Calculated properties

crystal & space group & case & method & remark & result & lab value \\
\hline
Ag4CoCuSn2 & No. 6 & 1 + 1 superlattice & DFT (PBEsol) & - & theoretical band gap 0.0 eV & - \\
SrTiO3 & No. 99 & - & DFT (PBE) & - & theoretical density 4.946 g/cm3; mean nearest-neighbour (NN) spacing 2.078 angstrom; lattice parameter a 3.932 angstrom; c lattice constant 3.983 angstrom; avg. distance from Sr to its 4 NNs 2.718 angstrom & SrTiO3 (isometric, Pm-3m): density = 5.13 g/cm³ (single crystal) \\
CoPtNi4Cu2 & No. 156 & 2 + 2 superlattice & PET-OMat-S (machine-learned potential) & - & average volume per atom 12 Å^3/atom & - \\
Mn2CuCoSnGe & No. 187 & 1 + 1 superlattice & DFT (PBEsol) & - & magnetic moment per atom 1.1 μB per atom & - \\
HfZr3C2N2 & No. 25 & 2 + 2 superlattice & r2SCAN meta-GGA & - & avg. distance from C to its 6 NNs 2.308 angstrom & - \\
TaWMo2As2P2 & No. 6 & 1 + 1 superlattice & MS2 & - & density of electronic states g(E) within roughly 0.4 eV on either side of the Fermi level 0.462 states/eV per atom & - \\
HfVO4 & P-421m & 2 + 2 superlattice & DFT (PBEsol) & - & average volume per atom 11 Å^3/atom & - \\
MgCdHg4Se6 & No. 5 & 2 + 2 superlattice & DFT (PBEsol) & - & ΔEf -0.4 eV/atom & - \\
As2SSeI2 & Pmn21 & - & PBE+D3(BJ) & - & average volume per atom 27 Å^3/atom & - \\
δ-HfN & - & - & r2SCAN meta-GGA & - & average volume per atom 12 Å^3/atom & volume = 11.53 Å³/atom (diffraction) \\
CoCuIn & No. 156 & - & DFT (PBE) & - & theoretical density 8.481 g/cm3; mean nearest-neighbour (NN) spacing 2.588 angstrom; lattice parameter a 2.921 angstrom; c lattice constant 6.287 angstrom; avg. distance from In to its 12 NNs 2.850 angstrom & - \\
CoCuAl2 & No. 123 & - & r2SCAN meta-GGA & doubtful: it includes the strain energy of another functional's geometry & ΔEf -0.4 eV/atom & - \\
Pb2Sn2Se2TeS & No. 123 & 1 + 1 superlattice & HSE06 hybrid DFT & doubtful: the k-points may have missed a band edge, or a crossing of bands & theoretical band gap 0.3 eV & - \\
TaS2 & - & atomically thin sheet, two layers, turned 180°, S over Ta & PBE+D3(BJ) & - & lattice parameter a 3.307 angstrom; mean nearest-neighbour (NN) spacing 2.470 angstrom; thickness between the outermost atoms 9.178 angstrom; interlayer separation d (center to center) 6.035 angstrom & - \\
NbS2 & - & atomically thin sheet, two layers, parallel, S over a hollow & PBE+D3(BJ) & - & theoretical band gap 0.0 eV & - \\
Na2Ag2TeSe & P4mm & 1 + 1 superlattice & SevenNet-0 (machine-learned potential) & - & ΔEf -0.6 eV/atom & - \\
HfSi2C3 & No. 186 & - & DFT-LDA & - & ΔEf -0.1 eV/atom & - \\
NaLiSe2 & P63/mmc & - & DFT (PBEsol) & - & ΔEf -0.8 eV/atom & - \\
AsSI & Pnma & - & GLLB-SC & - & electron effective mass 0.29 m0 & - \\
PbSnSeTe & P4/mmm & - & DFT (PBE) & doubtful: it includes the strain energy of another functional's geometry & ΔEf -0.3 eV/atom & - \\
GeSSe & - & sheet, two layers, parallel, S over Se & PBE+D3(BJ) & - & lattice parameter a 3.501 angstrom; mean nearest-neighbour (NN) spacing 2.478 angstrom; thickness between the outermost atoms 9.475 angstrom; interlayer separation d (center to center) 6.560 angstrom & - \\
InGaAsP & No. 25 & 1 + 1 superlattice & DFT (PBEsol) & - & theoretical density 5.034 g/cm3; mean nearest-neighbour (NN) spacing 2.472 angstrom; lattice parameter a 4.064 angstrom; unit cell dimension b 4.073 angstrom; c lattice constant 17.36 angstrom; avg. distance from As to its 4 NNs 2.527 angstrom & - \\
C & - & atomically thin sheet, two layers, parallel, C over C & SCAN & doubtful & work function φ 4.3 eV & - \\
RuPtNi2Si4 & No. 6 & 1 + 1 superlattice & WC & doubtful: the average over energy may be far from the value at the Fermi level itself, and can even change the other way & density of electronic states g(E) within roughly 0.4 eV on either side of the Fermi level 0.329 states/eV per atom & - \\